Simulation summary

thulium sesquisulfide (Tm<sub>2</sub>S<sub>3</sub>) (space group Pnma) by HSE06 hybrid DFT (remark: 4f levels left out) => computed minimum direct band gap 1.40 eV
HfAl<sub>2</sub>Sr<sub>2</sub>BaO<sub>8</sub> (space group P-3) by HSE06 hybrid DFT => atomic volume 14.2 Å³/atom
SnK<sub>2</sub>As<sub>2</sub> (space group Ibam) by a fit to the RPA's screening (on r2SCAN's bands) => reciprocal screening length 1.09 Å⁻¹
olivine YNaGeO<sub>4</sub> by r2SCAN meta-GGA => computed minimum direct band gap 4.57 eV
CrMgK<sub>2</sub>F<sub>6</sub> (space group P4/mmm), double counting: following, kelvin: 600 by PBEsol+DMFT at 600 K, paramagnetic => largest long-lived local moment along one axis in paramagnetic DMFT 3.9 μB, largest equal-time local moment along one axis in DMFT 3.95 μB
FeRh3 (space group Pm-3m) by r2SCAN meta-GGA => largest local moment 3.38 μB, saturation magnetisation μ_0M_s 0.91 T, spin polarization ratio at the Fermi energy (absolute value) 15 %, E(lowest non-FM order) − E(FM) 11.6 meV per magnetic atom
CuKO (space group I4/mmm) by DD-r2SCANH with spin-orbit coupling => minimum direct energy gap less the fundamental gap with the dielectric-dependent hybrid DD-r²SCANH 0.08 eV
Mn<sub>7</sub>Ni<sub>4</sub>CdF<sub>24</sub> (space group P2) by r2SCAN+U => largest local moment 4.25 μB, saturation magnetisation μ_0M_s 0.00 T, E(lowest non-FM order) − E(FM) -21 meV per magnetic atom
orthorhombic TiNiSi (space group Pnma) by r2SCANh => atomic volume 12.8 Å³/atom; vs measured: volume = 13.19 Å³/atom (diffraction)
TaTi<sub>2</sub>N<sub>3</sub> (space group Immm) by r2SCAN meta-GGA => D<sub>calc</sub> 8.92 g/cc, energy relative to competing phases 89 meV atom⁻¹, cohesive energy 6.94 eV/atom, DOS(E<sub>F</sub>) 0.43 per eV per atom
Fe<sub>2</sub>NiLi<sub>2</sub>O<sub>5</sub> (space group C2/c) by r2SCAN+U => enthalpy of formation -1.80 eV/atom
Sn<sub>3</sub>Zn<sub>3</sub>Sr<sub>2</sub>Ba (space group P-6m2) by r2SCAN meta-GGA => enthalpy of formation -0.60 eV/atom